Computed values

triclinic MnMo2O8Zn (space group P-1, triclinic), superlattice, 2/2 stacking
functional: PBEsol
largest spin moment on one atom: 3.703 μB

Ce2AgAuGe2 (space group P3m1), 1 + 1 superlattice
functional: HSE06
largest spin moment on one atom: 0.993 μB

monoclinic MgMnMo2O8 (space group P2, monoclinic), superlattice, 1/1 stacking
functional: HSE06
largest spin moment on one atom: 4.488 μB

orthorhombic Cl4Li2Mn (space group Cmmm, orthorhombic)
functional: HSE06
largest spin moment on one atom: 4.578 μB

rhombohedral Mo2Ni3Pt3 (space group R-3m, rhombohedral), superlattice, 1/1 stacking
functional: SCAN+rVV10
remark: doubtful
largest spin moment on one atom: 1.355 μB

epsilon-Fe3N
functional: HSE06
largest spin moment on one atom: 3.010 μB
measured: ordered moment = 2.2 μB (powder, for Fe, 4.2 K, time-of-flight neutron diffraction)

Am2O2BrCl (space group P21/m), 2 + 2 superlattice
functional: PBEsol+U+SOC
largest spin moment on one atom: 5.683 μB
largest orbital moment on one atom, in size: 2.058 μB

rhombohedral GdKS2 (space group R-3m, rhombohedral)
functional: mBEEF
largest spin moment on one atom: 6.840 μB

tetragonal AlFe6NSc (space group P4/mmm, tetragonal), superlattice, 2/2 stacking
functional: HSE06
largest spin moment on one atom: 2.822 μB

HoOH (space group F-43m)
functional: HSE06
largest spin moment on one atom: 3.936 μB

rhombohedral NdRbS2 (space group R-3m, rhombohedral)
functional: PBEsol
largest spin moment on one atom: 2.893 μB

triclinic GdLaO8Ta2 (space group P-1, triclinic), superlattice, 2/2 stacking
functional: HSE06
largest spin moment on one atom: 6.845 μB

NaCuMnTeSe (space group P3m1), 2 + 2 superlattice
functional: vdW-DF-C09
largest spin moment on one atom: 4.390 μB

tetragonal ClEuH (space group P4/nmm, tetragonal)
functional: PBEsol
largest spin moment on one atom: 6.635 μB

orthorhombic CrMn2O8W (space group Amm2, orthorhombic), superlattice, 1/1 stacking
functional: r2SCAN0
largest spin moment on one atom: 4.517 μB

ClCrS, two-dimensional (2D) nanosheet, bilayer, one layer rotated by 180°, Cl directly above Cr
functional: r2SCAN+rVV10+SOC
largest spin moment on one atom: 3.087 μB
largest orbital moment on one atom, in size: 0.015 μB

cubic FeO6RuSr2 (space group Fm-3m, cubic)
functional: LAK
largest spin moment on one atom: 4.099 μB

trigonal CdMnSe2 (space group P-3m1, trigonal), superlattice, 1/1 stacking
functional: TASK
largest spin moment on one atom: 4.493 μB

hexagonal LaCmBr6 (space group P-6, hexagonal)
functional: PBEsol
largest spin moment on one atom: 6.729 μB

trigonal O3Sr2V (space group P-3m1, trigonal)
functional: HSE12s
remark: not the ground state
largest spin moment on one atom: 2.491 μB

B19 AuTi
functional: AM05
remark: doubtful: the result may owe much to the strain of another method's geometry
largest spin moment on one atom: 0.422 μB
measured: ordered moment = 0.15 μB (orthorhombic Pmma, for Ti, neutron diffraction)

CoNi3Se2S2 (space group P-42m), 2 + 2 superlattice
functional: HSE06
remark: doubtful
largest spin moment on one atom: 2.188 μB

orthorhombic F6FeNa2Zn (space group Amm2, orthorhombic), superlattice, 2/2 stacking
functional: WC
largest spin moment on one atom: 3.643 μB

orthorhombic O4SnV (space group Cmmm, orthorhombic), superlattice, 1/1 stacking
functional: PBEsol
largest spin moment on one atom: 0.853 μB